Simulation summary

Within B3LYP, Ge3Sn (P-3m1, trigonal) (remark: doubtful: the step to a band edge, which was taken from another method's bands, may not hold here) is found to have a calculated band gap of 0.3 eV.
ScTi6Ta (P-6m2, hexagonal) was studied in PBE, where its calculated band gap equals 0.0 eV.
Within AM05, W2MoS9 (P-3m1, trigonal) is found to have a calculated band gap of 0.0 eV.
trigonal lithium hexafluorozirconate (biaxial ε∥ = -0.5%, (0001) plane) was studied in LDA, where its calculated band gap equals 6.8 eV.
Within HSE06@PBE, AsAlO3 (R3m, rhombohedral) (at 6 GPa) is found to have a calculated band gap of 5.3 eV.
Tl4HfSnF12 (P-3m1, trigonal) was studied in HSEsol, where its calculated band gap equals 5.3 eV.
Mg3ZnO4 (Cmmm, orthorhombic) (-2.4% uniaxial strain parallel to [010]) was studied in GW (G0W0 from PBE), where its calculated band gap equals 5.3 eV.
Within rSCAN, Ba2HgTeO6 (Fm-3m, cubic) is found to have a calculated band gap of 0.4 eV.
Within optB88-vdW, K4ZnBiAs (R3m, rhombohedral) (biaxial ε∥ = +1%, (10-10) plane) is found to have a calculated band gap of 0.4 eV.
L12 Fe3Ni (Pm-3m) (+0.5% uniaxial strain along [001]) was studied in PBEsol, where its calculated band gap equals 0.0 eV.
Ge4SSeTe2 (P1, triclinic) was studied in r2SCANh, where its calculated band gap equals 1.1 eV.
La2YLuO6 (Pm, monoclinic) (biaxial ε∥ = +1.6%, (100) plane) was studied in HSE06, where its calculated band gap equals 5.4 eV.
Within HSE06@PBE, B1 lead sulfide (strained +3.6% in shear between [001] and [110]) is found to have a calculated band gap of 0.6 eV. When unstrained PbS (Fm-3m) is measured, the band gap is 0.46 eV (powder, diffuse reflectance).
CoNi2Cu2 (R3m) (-0.5% biaxial strain in the (0001) plane) was studied in PBEsol, where its calculated band gap equals 0.0 eV.
Within PBE, GeSi6C7 (I-4m2) is found to have a calculated band gap of 1.4 eV.
A sheet of SnGeBi4Te8 (+1.2% in-plane biaxial strain) was studied in HSE06@PBE, where its calculated band gap equals 0.9 eV.
2H-tungsten diselenide was studied in GW (G0W0 from PBE), where its calculated band gap equals 1.4 eV. Experimentally, it has a band gap of 1.3 eV (2H, time-resolved ARPES).
Within PBEsol, HgMnS2 (R3m, rhombohedral) (remark: not the ground state) is found to have a calculated band gap of 0.0 eV.
Within GFN1-xTB (tight binding), Si5C3 (Pm) (+1% uniaxial strain along [100]) is found to have a calculated band gap of 0.0 eV.
Ag2SnWO6 (R-3, rhombohedral) was studied in HSE06@PBE, where its calculated band gap equals 3.8 eV.
Within HSE06@PBE, MgZnO2 (R3m, rhombohedral) (+2.4% uniaxial strain parallel to [11-20]) is found to have a calculated band gap of 3.3 eV. When MgZnO2 (alloy, P63mc) is measured, the band gap is 4.5 eV (film).
Cd2Zn3S3Se2 (R3m, rhombohedral) (-1.5% uniaxial strain parallel to [0001]) was studied in PBEsol, where its calculated band gap equals 1.2 eV.
A sheet of Sn2S3Se (+2% in-plane biaxial strain) was studied in HSE06@PBE, where its calculated band gap equals 1.9 eV.
Cd3Sc2O6 (R3m, rhombohedral) was studied in PBEsol, where its calculated band gap equals 0.9 eV.